Simulation summary

CuBr (R3m) by PBE+D3 => V/N 19 Å3/atom [lab value: CuBr (F-43m): volume = 23.03 Å³/atom (diffraction)]
K₅Ag₃O₄ (Fmm2) by r2SCAN => V/N 23 Å3/atom
Np₄As₂Te (I-42d) by PBE => V/N 25 Å3/atom
LiVN₂ (R-3m) by r2SCAN+rVV10 => V/N 9 Å3/atom
EuTaO₂N (P4/mbm) by r2SCAN => V/N 13 Å3/atom
Cs₁₃Au₄Bi₃ (R3) by PBE => V/N 64 Å3/atom
Ag₃F₈ (P-1) by r2SCAN => V/N 15 Å3/atom [lab value: Ag3F8 (P21/c): volume = 13.71 Å³/atom (diffraction)]
Fe₅Be₂P (Ima2) by r2SCAN => V/N 10 Å3/atom
TiNb₂Br₆ (P1) by r2SCAN+rVV10 => V/N 25 Å3/atom
GdPdPb (P-62m) by PBE => V/N 24 Å3/atom
rubidium monoxide (P2₁/c) by r2SCAN => V/N 26 Å3/atom [lab value: Rb2O (Fm-3m): volume = 25.52 Å³/atom (diffraction)]
Ba2FeUO6 (Fm-3m) by PBE => V/N 15 Å3/atom [lab value: volume = 14.61 Å³/atom (diffraction)]
LuPt2Si2 (Cmme) by r2SCAN => V/N 17 Å3/atom [lab value: LuPt2Si2 (I4/mmm): volume = 16.67 Å³/atom (diffraction)]
Sr₃Al₂W₂O₁₂ (P-4m2) by r2SCAN => V/N 12 Å3/atom
Li5Ga2Al3O10 (R3m) by r2SCAN => V/N 8 Å3/atom
Bi₂CdS₄ (Fd-3m) by r2SCAN+rVV10 => V/N 27 Å3/atom
Cr2TiN3 (Immm) by PBE => V/N 9 Å3/atom
Li2CaNi9 (R-3m) by r2SCAN => V/N 13 Å3/atom
Ag₅Zn₂Fe₃O₁₀ (C2) by r2SCAN => V/N 12 Å3/atom
PdP2O6 (I4122) by PBE => V/N 29 Å3/atom [lab value: PdP2O6 (Pmna): volume = 13.41 Å³/atom (diffraction)]
RaMn(CO₃)F₂ (P6₃/m) by r2SCAN => V/N 14 Å3/atom
BaEu₂Au₂Sb₂ (Immm) by PBE => V/N 31 Å3/atom
LiCuTa₂S₄ (Pnnm) by r2SCAN+rVV10 => V/N 15 Å3/atom
Mg₂ScRuO₆ (P1) by r2SCAN => V/N 11 Å3/atom